Task: estimate the r²SCAN result for B₃PSb₂ (P3m1) (+1% biaxial strain in the (0001) plane).
Answer: average volume per atom 16 Å³/atom

Q: What does GGA-PBEsol give for CdCoO₂ (Pmc2₁) (spins ferromagnetic)?
A: The average volume per atom is 13 Å³/atom.

Q: What does PET-OMat-S (machine-learned potential) give for hexagonal antiperovskite NaBa₃N (-3% biaxial strain in the (10-10) plane)?
A: The average volume per atom is 42 Å³/atom.

Task: estimate the PET-OMat-S (machine-learned potential) result for ZnS (P3m1).
Answer: average volume per atom 20 Å³/atom
Experiment gives ZnS (16-layer polytype, P63mc) a volume of 19.78 Å³/atom (diffraction).

Q: What does optB88-vdW give for w-boron nitride (P6₃mc)?
A: The average volume per atom is 6 Å³/atom.
In experiments on BN (F-43m), the volume is 5.91 Å³/atom (diffraction).

Q: What does GGA-PBE give for GeSiO4 (C2) (-4.5% uniaxial strain along [001])?
A: The average volume per atom is 15 Å³/atom.

Q: What does DFT-LDA give for ordered CdS₀.₇₅Se₀.₂₅ (P3m1)?
A: The average volume per atom is 25 Å³/atom.

Task: estimate the GGA-PBEsol result for MnSb (P63/mmc) (started as wurtzite).
Answer: average volume per atom 25 Å³/atom
When it is measured, the volume is 21.26 Å³/atom (diffraction).

Task: estimate the GGA-PBEsol result for Sr2FeVO6 (P4/mmm).
Answer: average volume per atom 11 Å³/atom

Q: What does GGA-PBE give for ordered RuGe₀.₅Si₀.₅ (Pmn2₁)?
A: The average volume per atom is 14 Å³/atom.

Task: estimate the r²SCAN result for ordered CdS₀.₅Se₀.₅ (P-4m2).
Answer: average volume per atom 27 Å³/atom

Task: estimate the GGA-PBEsol result for NaTa₃O₈ (Pmmn) (-1.2% uniaxial strain along [010]).
Answer: average volume per atom 14 Å³/atom
Experiment gives unstrained NaTa3O8 (Ibam) a volume of 11.05 Å³/atom (diffraction).

Task: estimate the rev-vdW-DF2 result for SnMgSe₂ (P4mm).
Answer: average volume per atom 27 Å³/atom

Q: What does r²SCAN+rVV10 give for MgCo₂O₄ (magnesium cobaltite) (Pmmn) (-2.4% biaxial strain in the (100) plane)?
A: The average volume per atom is 9 Å³/atom.

Task: estimate the GGA-PBE result for CaSO4 (F-43m).
Answer: average volume per atom 26 Å³/atom
Measurements on CaSO4 (Cmcm) find a volume of 12.63 Å³/atom (diffraction).

Q: What does GGA-PBEsol give for ordered Ge₀.₇₅Si₀.₂₅O₂ (R-3)?
A: The average volume per atom is 8 Å³/atom.